Experimentally, MgGeN2 (Pna21) has a band gap of 4.28 eV (film, optical transmittance). With QSGW with the vertex, we obtain for wurtzite-derived MgGeN2 a fundamental gap from vertex-corrected quasiparticle self-consistent GW of 5.22 eV and a minimum vertical gap Eg,dir at the vertex-corrected QSGW level of 5.22 eV.